compound; space group; system; method; remark; result; expt.
orthorhombic Ag2LiNa2F5; Imm2; -; r²SCAN+D3(BJ); -; calculated VBM–CBM gap 1.30 eV; -
rhombohedral Ga2CS(11-20); R3m; 5.3-Å-thick slab; PBE; -; electron affinity 4.42 eV; -
Li2HfF6; P-31m; neutral Hf interstitial, 27-atom cell, from the pure elements; MACE-MPA-0 (machine-learned potential); -; ΔE_f 5.82 eV; -
In2Si2O7; C2/m; -; PBE+D3; -; calculated minimum direct energy gap 2.580 eV; -
rhombohedral lithium hexafluoroniobate; R-3; -; r2SCAN; -; "calculated width of the largest electronic gap close to E_F 5.919 eV; calculated energy gap between occupied and unoccupied states 5.919 eV"; -
orthorhombic Sn2GeSiO8; Cmmm; In substitutional on Ge, 1 out of 4; r2SCAN; -; "calculated width of the largest electronic gap close to E_F 2.204 eV; calculated energy gap between occupied and unoccupied states 0.000 eV"; -
monoclinic Ta2ScYO8; P2; -; PBE; doubtful: it includes the strain energy of another functional's geometry; formation energy -3.19 eV per atom; -
tetragonal Ni4RhCoMg2C2; I4/mmm; -; PBEsol; -; "density ρ 7.058 g cm⁻³; average nearest-neighbor distance ⟨d_NN⟩ 2.047 Å; a 5.365 Å; c 7.671 Å; Co–neighbour distance averaged over the 2 closest atoms 1.835 Å; Rh–neighbour distance averaged over the 2 closest atoms 2.000 Å"; -
rhombohedral Zn3CdMgS5; R3m; -; PBEsol; -; average electron effective mass 0.17 m_0; -
orthorhombic Zr3NbO8; Pmm2; neutral Zr monovacancy (site 1 of 2), relative to the pure elements, supercell of 24 atoms; rVV10; doubtful: it includes the strain energy of another functional's geometry; ΔE_f 8.66 eV; -
rhombohedral In5P3As2; R3m; -; PET-OMat-S (machine-learned potential); -; V/N 27.7 Å³ per atom; -
triclinic Ga2W9Si16; P1; far configuration; PBE; doubtful; pair association energy (negative favors association) 0.146 eV; -
cubic double perovskite strontium zinc tungstate; -; -; r2SCAN; -; V/N 12.6 Å³ per atom; volume 12.59 Å³/atom (diffraction)
filled skutterudite LaOs4P12; Im-3; Te substituting for P, 1 in 24; PBE; doubtful: it includes the strain energy of another functional's geometry; substitution energy E_sub 1.23 eV; -
orthorhombic W2S3Te; Pmn21; -; r²SCAN+rVV10; -; "calculated width of the largest electronic gap close to E_F 0.783 eV; calculated energy gap between occupied and unoccupied states 0.783 eV"; -
orthorhombic NiGe; Pnma; Fe substituting for Ni, 12.5% Fe; LDA; -; electronic density of states near the Fermi level (within about 0.4 eV) 0.371 states/eV per atom; -